First-principles data

At the DFT (PBEsol) level, Zr<sub>2</sub>As (I4/mmm) (+1% uniaxial strain along [001]) (remark: without LO-TO splitting) shows a top optical phonon of 280 cm⁻¹.
At the r2SCAN meta-GGA level, SrLu2S2H4 (I4/mmm) (remark: without LO-TO splitting) shows a top optical phonon of 1136 cm⁻¹.
According to r2SCAN meta-GGA, NiPt2Au9 (C2/m) (+3% biaxial strain in the (001) plane) (remark: without LO-TO splitting) has a top optical phonon of 187 cm⁻¹.
According to DFT-LDA, Pb<sub>2</sub>TlKCl<sub>6</sub> (R3) (remark: doubtful: it relaxed to a cell whose proportions differ from the given one's by over 8%; without LO-TO splitting) has a top optical phonon of 248 cm⁻¹.
At the DFT (PBEsol) level, Sc<sub>2</sub>ZnGeN<sub>4</sub> (I-4) (remark: without LO-TO splitting) shows a top optical phonon of 685 cm⁻¹.
At the WC level, Ag5Al (P4/mmm) (at 3 GPa) (remark: without LO-TO splitting) shows a top optical phonon of 272 cm⁻¹.
According to HSE06 hybrid DFT, PbMgCs<sub>2</sub>S<sub>4</sub> (I-42m) (remark: without LO-TO splitting) has a top optical phonon of 334 cm⁻¹.
According to r2SCAN meta-GGA, wurtzite CdTe (+1% biaxial strain in the (11-20) plane) (remark: without LO-TO splitting) has a top optical phonon of 138 cm⁻¹. As measured, unstrained CdTe (F-43m) has a highest zone-centre phonon of 141 cm⁻¹ (Raman scattering).
According to DFT (PBEsol), Sc<sub>2</sub>S<sub>3</sub> (Pbcn) (remark: without LO-TO splitting) has a top optical phonon of 340 cm⁻¹.
According to MACE-MPA-0 (machine-learned potential), HfSc<sub>2</sub>MgO<sub>6</sub> (R-3) (remark: without LO-TO splitting) has a top optical phonon of 629 cm⁻¹.
According to SOGGA, Pb<sub>2</sub>SeTe (P4/nmm) (remark: without LO-TO splitting) has a top optical phonon of 122 cm⁻¹.
At the HSE06 hybrid DFT level, RuFeCaGe<sub>2</sub> (I-4m2) (remark: without LO-TO splitting) shows a top optical phonon of 260 cm⁻¹.
According to DFT (PBEsol), SrLiP (P-6m2) (remark: without LO-TO splitting) has a top optical phonon of 434 cm⁻¹.
According to DFT (PBEsol), CaSrBr<sub>2</sub> (R-3m) (remark: without LO-TO splitting) has a top optical phonon of 161 cm⁻¹.
At the rVV10 level, MoW<sub>3</sub>Se<sub>8</sub> (P-6m2) (-2.4% biaxial strain in the (0001) plane) (remark: without LO-TO splitting) shows a top optical phonon of 336 cm⁻¹.
At the HSE06 hybrid DFT level, ZnCdMg<sub>2</sub>S<sub>4</sub> (I-42m) (remark: without LO-TO splitting) shows a top optical phonon of 343 cm⁻¹.